First-principles data

Al2Cu in No. 164 was studied in PET-OMat-S (machine-learned potential) (remark: without LO-TO splitting), where its top optical phonon equals 342 cm⁻¹. Within PBEsol, RbAgCl2 in No. 164 (remark: without LO-TO splitting) is found to have a top optical phonon of 183 cm⁻¹. As measured, CoSi (P213) has a highest zone-centre phonon of 423.4 cm⁻¹ (B20 cubic, single crystal, 40 K, inelastic neutron scattering). B20 CoSi in No. 198 was studied in MACE-MPA-0 (machine-learned potential) (remark: without LO-TO splitting), where its top optical phonon equals 413 cm⁻¹. Within PET-OMat-S (machine-learned potential), CsYCr2O6 in No. 123 (remark: without LO-TO splitting) is found to have a top optical phonon of 556 cm⁻¹. Within SevenNet-0 (machine-learned potential), Ga3Al2BN6 in No. 8 (remark: without LO-TO splitting) is found to have a top optical phonon of 822 cm⁻¹. In2AlP2Sb in No. 119 (biaxial ε∥ = -0.75%, (001) plane) was studied in PET-MAD-S 1.6 (machine-learned potential) (remark: without LO-TO splitting), where its top optical phonon equals 388 cm⁻¹. In7NP3As3 in No. 44 was studied in GFN1-xTB (tight binding) (remark: without LO-TO splitting), where its top optical phonon equals 374 cm⁻¹. InGaO3 in No. 194 was studied in PBEsol (remark: without LO-TO splitting), where its top optical phonon equals 661 cm⁻¹. AlB5As6 in Amm2 was studied in GFN1-xTB (tight binding) (remark: without LO-TO splitting), where its top optical phonon equals 947 cm⁻¹. Within MACE-MPA-0 (machine-learned potential), Ti2NbCo8Cu in No. 25 (remark: without LO-TO splitting) is found to have a top optical phonon of 358 cm⁻¹. Cs2HgF4 in I4/mmm (+3% biaxial strain in the (001) plane) was studied in LDA (remark: without LO-TO splitting), where its top optical phonon equals 384 cm⁻¹. Within EAM (force field), PtNi2 in No. 139 (remark: without LO-TO splitting) is found to have a top optical phonon of 275 cm⁻¹. Within PBE, GeGaSbS4 in No. 119 (remark: without LO-TO splitting) is found to have a top optical phonon of 240 cm⁻¹. BaCaTi2O6 in No. 225 (biaxial ε∥ = +2%, (110) plane) was studied in PBEsol (remark: without LO-TO splitting), where its top optical phonon equals 779 cm⁻¹. Within PET-OMat-S (machine-learned potential), ScAgV2O6 in No. 121 (remark: without LO-TO splitting) is found to have a top optical phonon of 800 cm⁻¹. Within PET-OMat-S (machine-learned potential), BiTiO3 in Pm-3m (remark: without LO-TO splitting) is found to have a top optical phonon of 485 cm⁻¹. Ca3TiCAs2 in No. 187 was studied in MACE-MPA-0 (machine-learned potential) (remark: without LO-TO splitting), where its top optical phonon equals 258 cm⁻¹. NaLuS2 in No. 166 (under +3.6% shear between [1-100] and [11-20]) was studied in PBEsol+D3 (remark: without LO-TO splitting), where its top optical phonon equals 294 cm⁻¹. L12 Pd3Sn in No. 221 (-0.5% strain applied along the [111] axis) was studied in PBEsol (remark: without LO-TO splitting), where its top optical phonon equals 208 cm⁻¹. When unstrained BN (hexagonal, AA' stacking, P63/mmc) is measured, the highest zone-centre phonon is 1366 cm⁻¹ (Raman spectroscopy). BN in No. 42 (-2% strain applied along the [010] axis) was studied in rev-vdW-DF2 (remark: without LO-TO splitting), where its top optical phonon equals 1347 cm⁻¹. In the lab, unstrained PbTiO3 (tetragonal, P4mm) shows a highest zone-centre phonon of 794 cm⁻¹ (single crystal, A1(LO3) mode, Raman). tetragonal PbTiO3 in No. 99 (biaxial ε∥ = -0.5%, (110) plane) was studied in PBEsol (remark: without LO-TO splitting), where its top optical phonon equals 647 cm⁻¹. LiGaS2 in No. 47 was studied in PBEsol (remark: without LO-TO splitting), where its top optical phonon equals 355 cm⁻¹. Experiment gives BaSi2 (orthorhombic, Pnma) a highest zone-centre phonon of 486 cm⁻¹ (film, Raman microscopy). trigonal BaSi2 (biaxial ε∥ = -1.5%, (0001) plane) was studied in PET-MAD-S 1.6 (machine-learned potential) (remark: without LO-TO splitting), where its top optical phonon equals 435 cm⁻¹. Within SevenNet-0 (machine-learned potential), HfGeSi2O8 in No. 12 (remark: without LO-TO splitting) is found to have a top optical phonon of 867 cm⁻¹.